Within GGA-PBEsol, CsRb₃Pb₄Br₁₂ (Pm) is found to have a me* of 0.59 mₑ.
Rb₂Li₂CaZnSe₄ (C222) was studied in r2SCAN+D3(BJ)-ATM, where its me* equals 0.33 mₑ.
W₂AlSi₃ (P4mm) was studied in r²SCAN, where its c-axis resistivity–mean free path product equals 43.55 10⁻¹⁶ Ω m².
Na₂Sb₂STe₂Se (P1) was studied in r2SCAN+SOC, where its formation energy equals -0.63 eV atom⁻¹.
Within GGA-PBEsol, Si₄C₃Ge (P4̄3m) ((001) biaxial strain, ε∥ = +3%, ε⊥ = 0) (remark: doubtful: the k-mesh, or the interpolation on it, may be too coarse) is found to have an electronic density of states near the Fermi level (within about 0.2 eV) of 0.138 states/eV per atom.
Within DD-RSH-CAM, Sr₂Sb₂O₂S₃ (C2/m) ((001) plane strained biaxially by +2.4%) is found to have a theoretical energy band gap of 1.69 eV. When unstrained Sr2Sb2O2S3 (P21/c) is measured, the band gap is 2.44 eV (powder, diffuse reflectance).
Within GGA-PBEsol, PdCuAsS (P4/nmm) is found to have a formation energy of -0.09 eV atom⁻¹.
Within MS-PBEl, Ba2SnPbO6 (Fm-3m) is found to have a V/N of 15.4 Å³/atom.